Computed values

As1 Cr6 Ga1 (Pm-3), Hg-on-Ga substitution, substitution level 1/4 | PBEsol+DMFT | largest screened d-shell local moment in the paramagnetic phase 0.227 μB | largest equal-time local magnetic moment of any d shell 2.010 μB
Cd2 Ge1 Se4 (I-42m) | PET-MAD-S 1.6 (machine-learned potential) | G_Hill 14.75 GPa | Young's modulus (Voigt–Reuss–Hill average) 37.86 GPa | elastic constant C11 44.05 GPa | elastic constant C12 15.42 GPa | elastic constant C13 25.86 GPa | elastic constant C33 41.13 GPa
Ca1 Cs1 N3 O6 (R3), neutral Ca vacancy defect, 44 atoms per supercell, pure elements as reference | MACE-MPA-0 (machine-learned potential) | formation energy E_f 6.88 eV
Ag1 Fe5 Ge2 (P-4m2), intermediate pair configuration | HSE | DOS within ~0.4 eV of EF 0.282 states/eV per atom | spin polarisation near the Fermi level -24.45 % | net spin magnetization integrated over the cell 28.19 μB | maximum local spin moment 3.032 μB
layered perovskite Sr2TiO4, (100)-oriented surface, slab thickness = 3.9 Å | HISS | calculated minimum direct energy gap 4.771 eV
Hf2 Nb1 Te6 (C2/m), atomically thin sheet, 1L | DFT-LDA | DOS within ~0.2 eV of EF 0.517 states/eV per atom
Al2 Mn2 V3 (R-3m), (10-11)-oriented surface, slab thickness = 3.5 Å | r²SCAN (remark: doubtful) | DOS within ~0.2 eV of EF 0.643 states/eV per atom | spin polarisation near the Fermi level 15.30 % | maximum local spin moment 4.111 μB
ScCu3Ga2 (P63/mmc), neutral Ga interstitial, 36-atom cell, from the pure elements | r²SCAN+SOC (remark: doubtful: it includes the strain energy of another functional's geometry) | formation energy E_f 1.14 eV
Bi1 K1 S1 Se1 (R3m), (11-20)-oriented surface, slab thickness = 4.2 Å | r²SCAN+rVV10 | ionization energy 4.63 eV
Nb2 Ru3 Ti1 (P-3m1), (11-20)-oriented surface, slab thickness = 8.8 Å | r²SCAN (remark: doubtful) | DOS within ~0.2 eV of EF 0.586 states/eV per atom
β-BiTaO4, C-on-O substitution (site 2 of 8), 6.25% C-doped | HSE | calculated widest gap in the density of states around EF 1.964 eV | calculated energy separation between the highest filled and lowest empty states 1.964 eV | net spin magnetization integrated over the cell 2 μB [experiment: undoped BiTaO4 (P-1): band gap 3.06 eV (powder, UV-vis diffuse reflectance)]
AcAlS3 (C2/m), Te substituting for S (next to 2 Al), 1 in 18 | GGA-PBEsol | substitutional energy 1.98 eV
TiNbSi2As2 (P4mm), neutral Si vacancy, 24-atom cell | GGA-PBEsol | DOS within ~0.4 eV of EF 0.382 states/eV per atom
Ni7Zn3 (C2/m) | DFT-LDA | magnetization M 0.16 μ_B/atom
Cu4 La1 O4 S2 Sb3 Se2 (I4mm) | GGA-PBEsol | calculated Eg 0.29 eV
Co1 Cu1 Pt1 (P4mm), (110)-oriented surface, slab thickness = 7.6 Å | WC (remark: doubtful: it includes the strain energy of another functional's geometry) | surface energy σ 2.38 J/m^2
Cd1 O3 Sn1 (Pnma) | r²SCAN | mean atomic volume 12.2 Å^3/atom
Br3 K2 Tl1 (Immm), (001)-oriented surface, slab thickness = 13.9 Å | HSE | ionization energy 5.57 eV
O1 Se3 Te1 (P1), As-on-Se substitution (site 4 of 6), substitution level 1/18 | HSE (remark: doubtful: it includes the strain energy of another functional's geometry) | substitutional energy 1.63 eV
Al2 Ni1 Sr1 (R3m), (11-20)-oriented surface, slab thickness = 6.3 Å | r²SCAN | DOS within ~0.2 eV of EF 0.728 states/eV per atom
Mo1 Ta4 (R-3m), (0001)-oriented surface, slab thickness = 4.7 Å | MS0 | vacuum work function 3.67 eV
Cd1 Cu2 S4 Si1 (I-42m), (100)-oriented surface, slab thickness = 5.4 Å | r²SCAN | surface energy σ 0.82 J/m^2
Si1 Sn2 Ti3 Zr3 (P-62m), Hf-on-Zr substitution, substitution level 1/9 | r²SCAN+rVV10 (remark: doubtful: it includes the strain energy of another functional's geometry) | substitutional energy 0.29 eV
I2 S2 Zr1 (P-1) | r²SCAN+D3(BJ)-ATM | reciprocal of the direction-averaged inverse hole effective mass 1.658 mₑ